At the MACE-MPA-0 (machine-learned potential) level, CaZrMoO6 (P312) (remark: without LO-TO splitting) shows a highest Γ-point phonon frequency of 703 cm⁻¹.

According to revPBE+D3(BJ), magnesium fluoride (Imma, no. 74) (starting from the C2/m structure) has a computed direct band gap of 6.506 eV. Experimentally, MgF2 (P42/mnm) has a band gap of 12.4 eV (reflectance).

At the PBEsol level, Th2P2SeS (P21/m) (at 2 GPa) shows a DOS near EF (about ±0.4 eV) of 0.299 states/eV per atom.

According to rev-vdW-DF2, PbGeO2 (P4/nmm, no. 129) has an electron band mass of 0.33 m_0.

According to MACE-MPA-0+D3(BJ) (machine-learned potential), ZnMgSe2 (P63mc, no. 186) (P3m1 ordering, 50% unlike pairs) has a V/N of 24.5 Å3/atom.

According to PBE, Sc3BPb (Pm-3m) has a ΔHf of -0.55 eV per atom.

At the PBE+D3(BJ) level, HfSTe (P63mc) shows a ΔHf of -1.09 eV per atom.

At the PBEsol level, NaLaTi2O6 (P4/mmm) shows a bulk elastic modulus of 193 GPa.

At the PBE level, Ge5Si3 (P3m1, no. 156) (+3.6% uniaxial deformation along [1-100]) shows a V/N of 23.0 Å3/atom.

At the PBE+D4 level, Se (P3121) (at 4 GPa) shows an enthalpy with the P3221 phase taken as zero of 0.000 meV atom⁻¹.

At the r2SCAN level, Cs2RbBiF6 (Fm-3m) (-0.8% biaxial strain in the (001) plane) shows a theoretical density of 4.809 g/cc, an average nearest-neighbor distance of 2.527 Å, a distance from cesium to the closest atom in its first coordination shell of 3.446 Å, a maximum distance from Cs to its first-shell neighbors of 3.464 Å and a lattice strain perpendicular to the (001) planes of 0.258 %.

At the MACE-MPA-0 (machine-learned potential) level, PbLi (Fd-3m, no. 227) (remark: without LO-TO splitting) shows a highest Γ-point phonon frequency of 203 cm⁻¹.

At the rev-vdW-DF2 level, manganese chloride (P-3m1, no. 164) (remark: not the ground state) shows a net magnetic moment μ of 1.67 μB/atom.

At the PBEsol0 level, ScBN2 (Cm, no. 8) shows a computed energy gap of 2.29 eV.

According to MACE-MPA-0+D3(BJ) (machine-learned potential), AlInN2 (P3m1) (on the lattice of AlGaN2) has a bulk elastic modulus of 293 GPa.

At the r2SCAN level, NbBiBa2O6 (P4/mmm, no. 123) (under an applied pressure of 5 GPa) shows a V/N of 15.2 Å3/atom.

At the MACE-MPA-0 (machine-learned potential) level, fluorite-type nickel disilicide (+1.2% uniaxial deformation along [001]) shows a V/N of 13.5 Å3/atom. Experiment gives unstrained NiSi2 (Fm-3m) a volume of 13.17 Å³/atom (diffraction).

According to LDA, In4Sb3As (P-43m) has a ΔHf of -0.12 eV per atom.

According to PBE+D3(BJ), Zn4Te3S (P-43m, no. 215) has a hole effective mass mh* harmonically averaged over directions of 0.209 m_0.

At the PBEsol level, ZnMg2O3 (Immm, no. 71) ((001) plane strained biaxially by +3%) shows an a of 3.086 Å, a b of 4.356 Å, a unit-cell parameter c of 8.830 Å, a theoretical density of 4.532 g/cc, an average nearest-neighbor distance of 2.126 Å and a distance from zinc to the closest atom in its first coordination shell of 2.152 Å.

At the PBE level, NiPtCo2Fe2 (P4mm, no. 99) ((001) plane strained biaxially by -1.2%) shows a net magnetic moment μ of 1.67 μB/atom.

At the PBE level, Pt5Ni3 (Cmm2) (+2% biaxial strain in the (100) plane) shows a net magnetic moment μ of 0.51 μB/atom.

At the PBE level, Ir3PdSiGe3 (Pm, no. 6) shows a DOS near EF (about ±0.2 eV) of 0.320 states/eV per atom.

At the PBEsol level, InGaPSb (Pmm2) (+1.6% biaxial strain in the (010) plane) shows a lowest ω_opt(Γ) (< 0 if imaginary) of 55.58 cm⁻¹.

At the PBEsol level, L12 Pd3Au (Pm-3m) shows a DOS near EF (about ±0.2 eV) of 1.347 states/eV per atom.

At the PET-OMat-S (machine-learned potential) level, titanium dioxide (anatase) (-2.25% uniaxial deformation along [001]) shows a V/N of 11.6 Å3/atom. When unstrained TiO2 (I41/amd) is measured, the volume is 11.35 Å³/atom (298 K, diffraction).

At the PBEsol level, InGaP2 (Pmn21) shows a V/N of 22.6 Å3/atom.

According to PBEsol, HgRbSe (Cmcm, no. 63) (remark: doubtful: it includes the strain energy of another functional's geometry) has a ΔHf of -0.39 eV per atom.

At the PBEsol level, Fe5Co4Pd (P4/m) (-1.6% uniaxial strain along [110]) shows a V/N of 11.4 Å3/atom.

According to PBE, Al2GaN3 (Immm, no. 71) has a lowest ω_opt(Γ) (< 0 if imaginary) of 182.2 cm⁻¹, an average high-frequency dielectric constant of 6.033 and a mean long-wavelength refractive index of 2.456. As measured, Al2GaN3 (alloy, P63mc) has a refractive index of 2.176 (film, in the basal plane, prism coupling at 632.8 nm).

According to PET-OMAD-S (machine-learned potential), CuLiBr2 (Pmn21, no. 31) has a bulk elastic modulus of 33 GPa.

At the B3LYP level, hieratite (potassium fluorosilicate) ((001) plane strained biaxially by +3%) shows a computed energy gap of 9.35 eV. As measured, unstrained K2SiF6 (Fm-3m) has an optical gap of 9.6 eV (powder, 7.3 K, exciton peak in synchrotron VUV luminescence excitation spectrum).